Ti-Fe-Hg compound Ti4Fe3Hg2 (I4/mmm, No. 139)
functional: DFT (r2SCAN)
remark: the magnetic order is undecided
net magnetic moment μ: 0.00 Bohr magnetons per atom

strontium platinum titanium oxide (Sr6PtTi5O18) (C2/m, No. 12)
functional: DFT (r2SCAN)
formation energy: -3.17 eV/atom

ordered ZrSe1.5S1.5 (Pm, No. 6)
functional: hybrid DFT (HSE06)
theoretical minimum vertical gap between the valence and conduction bands: 1.56 eV
bandgap calculated with spin–orbit coupling (SOC): 1.42 eV

Mn-Ga compound Mn5Ga (Cmmm, No. 65)
functional: DFT (r2SCAN)
cell volume per atom: 14.7 Å³/atom

Cu2MoTe4 (I-42m)
functional: hybrid DFT (HSE06)
theoretical minimum vertical gap between the valence and conduction bands: 0.99 eV
bandgap calculated with spin–orbit coupling (SOC): 0.70 eV

barium indium bismuth fluoride (Ba2InBi2F) (P212121, No. 19)
functional: r²SCAN+rVV10
formation energy: -1.67 eV/atom

strontium tin oxide (Sr2SnO4) (Cmce, No. 64)
functional: r²SCANh
theoretical minimum vertical gap between the valence and conduction bands: 4.69 eV
bandgap calculated with spin–orbit coupling (SOC): 4.60 eV
calculated density: 5.76 g/cc
decomposition energy (negative if stable): -10 meV atom⁻¹
experiment: optical gap = 4.6 eV (roughly, at an unstated temperature, by optical absorption)

copper vanadium oxide (CuV2O6) (C2/c, No. 15)
functional: r²SCAN+U
theoretical bandgap: 1.45 eV

ordered InTe0.5Se0.5 (R3m, No. 160)
functional: DFT (r2SCAN)
calculated density: 5.31 g/cc
decomposition energy (negative if stable): 20 meV atom⁻¹
cohesive energy: 2.96 eV/atom

rubidium calcium dysprosium selenide (RbCaDySe3) (P21/m, No. 11)
functional: DFT (r2SCAN)
remark: 4f moments left out
net magnetic moment μ: 0.00 Bohr magnetons per atom

rubidium mercury fluoride (RbHgF3) (Pnma, No. 62)
functional: hybrid DFT (HSE06)
theoretical minimum vertical gap between the valence and conduction bands: 2.58 eV
calculated density: 6.13 g/cc
decomposition energy (negative if stable): -18 meV atom⁻¹

HgAl2S4 (Fd-3m), (110) surface
functional: DFT (r2SCAN)
E_surf: 0.55 J/m^2